Within DFT-LDA, Ca4PSbO (space group I4mm) (biaxially strained by +1.6% in the (001) plane) is found to have an electron effective mass of 0.26 m_e.
Within DFT (PBE), MoWO6 (space group P4mm) (remark: doubtful: the gap is so narrow that the bands may be inverted) is found to have an electron effective mass of 0.23 m_e.
AlCu (space group P4/mmm) (biaxially strained by +2% in the (110) plane) was studied in DFT (PBEsol), where its density of states within about 0.2 eV of the Fermi level equals 0.324 states/eV per atom, its mean Fermi velocity equals 9.637 10⁵ m/s, its energy relative to the unstrained cell equals 8.147 meV/atom and its mean in-plane stress, positive in tension equals 4.731 GPa.
MgZnHf2O6 (space group R3) was studied in MACE-MPA-0+D3(BJ) (machine-learned potential), where its elastic constant C44 equals 47.58 GPa, its Poisson's ratio (Hill average) equals 0.332, its longitudinal speed of sound in a polycrystal equals 5.487 km/s, its transverse speed of sound in a polycrystal equals 2.753 km/s and its elastic Debye temperature equals 406.1 K.
KYInTaO6 (space group P4mm) was studied in MACE-MPA-0+D3(BJ) (machine-learned potential), where its lowest optical phonon at the zone centre (negative if imaginary) equals -93.08 cm⁻¹.
Hf2SSe3 (space group P-3m1) was studied in PBE+D3(BJ), where its formation energy equals -1.42 eV/atom.
Ba3LaCr2O8 (space group Amm2) was studied in PBE+U, where its formation energy equals -2.92 eV/atom.
Within EAM (force field), Fe3Co5Pt8 (space group Amm2) is found to have a volume of 12.9 Å³/atom.
Within PET-OMat-S (machine-learned potential), AgSe3 (space group Im-3m) is found to have a lowest optical phonon at the zone centre (negative if imaginary) of 73.31 cm⁻¹.
Within DFT (PBEsol), YNbO4 (space group Pmn21) is found to have a lattice constant a of 3.558 Å, a lattice constant b of 7.720 Å, a lattice constant c of 5.449 Å, a density of 5.454 g/cm³ and a mean distance to the nearest neighbour of 1.986 Å. In experiments on YNbO4 (β-fergusonite, C2/c), the density is 5.57 g/cm³ (calculated from cell).
In (space group Pm-3m) was studied in DFT-LDA, where its volume equals 26.5 Å³/atom. As measured, In (I4/mmm) has a volume of 25.49 Å³/atom (diffraction).
Within DFT (PBE), a 2D sheet of WS2 (under an in-plane biaxial strain of +0.5%) is found to have an ionization potential of 5.69 eV.